r2SCAN gives beryllium peroxide (space group Pa-3) a volume of 6.5 Å³ per atom.
PBEsol predicts that cadmium chloride (space group Fdd2) has a volume of 30.6 Å³ per atom. When CdCl2 (R-3m) is measured, the volume is 24.94 Å³/atom (diffraction).
HSE06 predicts that FrNa2S4Sb (space group I-42m) has a volume of 31.2 Å³ per atom.
r2SCAN predicts that BaBF5 (space group Amm2) has a volume of 13.6 Å³ per atom.
r2SCAN gives Sc4SeSi2Te (space group P2/m) a volume of 21.9 Å³ per atom.
MACE-MPA-0 (machine-learned potential) gives AgMgSc4Zn2 (space group R-3m) a volume of 20.2 Å³ per atom.
MACE-MPA-0 (machine-learned potential) predicts that O8SnTiZr2 (space group Pmma) has a volume of 12.5 Å³ per atom.
PBEsol predicts that Ba6Ge3SiSn2Zn6 (space group P-62m) has a volume of 27.9 Å³ per atom.
PBEsol predicts that CdHgMg2SeTe3 (space group Pm) has a volume of 32.1 Å³ per atom.
rigid-ion Morse (force field) predicts that zirconium silicate (space group C2/c) has a volume of 9.9 Å³ per atom. Experimentally, ZrSiO4 (I41/amd) has a volume of 10.93 Å³/atom (diffraction).
r2SCAN gives Ga2NTa4 (space group Pbam) a volume of 15.4 Å³ per atom.
PET-MAD-S 1.6 (machine-learned potential) predicts that Pd6SiSn2 (space group P-62m) has a volume of 16.2 Å³ per atom.